According to LDA, tetragonal Fe2LaC2 [I4/mmm, no. 139] has a density of states within about 0.2 eV of the Fermi energy of 0.684 states/eV per atom.
According to HSE06, rhombohedral ordered Ge0.4Si0.6 [R3m, no. 160] has a computed electronic band gap of 1.1 eV.
At the r2SCAN level, hexagonal CsIF2 [P63/mmc, no. 194] shows a formation energy of -2.1 eV per atom.
At the r2SCAN level, orthorhombic Zn3Mg2S4Se [Imm2, no. 44] (remark: doubtful) shows a directionally averaged hole effective mass (harmonic mean) of 0.565 m0.
At the HSE06 level, CuAlSeTe [Cc] shows a formation energy of -0.6 eV per atom.
At the PBEsol level, monoclinic RuGe2 [C2/m, no. 12] (external pressure of 10 GPa) (remark: without LO-TO splitting) shows a highest phonon wavenumber at q = 0 (without LO–TO splitting) of 364 cm^-1.
At the r2SCAN level, cubic NbAlBa2O6 [Fm-3m, no. 225] (+3% axial strain in the [111] direction) shows a lowest zone-center optical phonon frequency (negative if imaginary) of 125.8 cm^-1, an average ε∞ of 4.530, a direction-averaged n(0) of 2.128 and an optical birefringence (extraordinary minus ordinary) of 0.014.
At the LAK level, BaPd [R-3m] shows a formation energy of -0.5 eV per atom.
At the HISS level, hexagonal GaNi6Ta [P-6m2, no. 187] shows a computed electronic band gap of 0.0 eV.
At the PBEsol level, rhombohedral Ti3Si4C7 [R3m, no. 160] (+1% isotropic strain within the (10-10) plane) (remark: doubtful) shows a low-frequency dielectric constant of 19.
According to PBEsol, tetragonal NaK5O2Po [P4/mmm, no. 123] has an atomic volume of 31 Å3/atom.
According to r2SCAN+SOC, cubic SnPtLi2 [F-43m, no. 216] has a density of states within about 0.2 eV of the Fermi energy of 0.322 states/eV per atom, an avg. Fermi velocity vF of 9.500 10⁵ m/s, an isotropically averaged Drude plasma energy of 7.114 eV and a ⟨ρλ⟩ (orientational average) of 9.559 10⁻¹⁶ Ω m².
According to r2SCAN, HfNb2Mn [Immm] has a density of states within about 0.2 eV of the Fermi energy of 0.744 states/eV per atom and an avg. Fermi velocity vF of 4.156 10⁵ m/s.
According to r2SCAN0, orthorhombic ordered CdSe0.2Te0.8 [Imm2, no. 44] has a computed electronic band gap of 2.3 eV. Measurements on CdSe0.2Te0.8 (alloy, F-43m) find a band gap of 1.43 eV (photoluminescence).
According to r2SCAN+D3(BJ), tetragonal Zr3Mg [I4/mmm, no. 139] (+0.75% isotropic strain within the (001) plane) has a computed electronic band gap of 0.0 eV.
According to r2SCAN+SOC, tetragonal ZnCuMo [P4mm, no. 99] has a formation energy of 0.1 eV per atom.
At the HSE06 level, trigonal ZnSe [P3m1, no. 156] (using the ZnS cell parameters) shows a computed electronic band gap of 3.2 eV. When unstrained ZnSe (cubic, F-43m) is measured, the band gap is 2.8 eV.
According to r2SCAN, TiNbMoGe [P4mm] has a phonon-induced electrical resistivity parallel to the basal plane at 300 K of 26.01 μΩ-cm, a phonon-limited resistivity along the c axis at 300 K of 37.52 μΩ-cm, an electron-phonon coupling constant λ of 0.426 and an electron mean free path (EMFP) at 300 K of 4.585 nm.
According to DSH, Ba2LaTaSe6 [R-3] has a computed electronic band gap of 1.5 eV.
At the PET-OMat-S (machine-learned potential) level, 4H-SiC (-1.2% isotropic strain within the (0001) plane) shows an atomic volume of 10 Å3/atom. When unstrained SiC (R3m) is measured, the volume is 10.35 Å³/atom (diffraction).
At the PBEsol level, tetragonal Ni3Hf5 [P4/mmm, no. 123] shows an atomic volume of 17 Å3/atom.
According to optB86b-vdW, Hf2ZrMoSi2 [Fmm2] has a density of states within about 0.2 eV of the Fermi energy of 0.665 states/eV per atom.
According to RPA@r2SCAN, cubic WNb [Pm-3m, no. 221] has an energy difference ΔE with respect to the Cmmm phase of 0.86 meV per atom.
At the PET-OMAD-S (machine-learned potential) level, trigonal Ba3S2Se [P-3m1, no. 164] shows a bulk modulus of 42 GPa.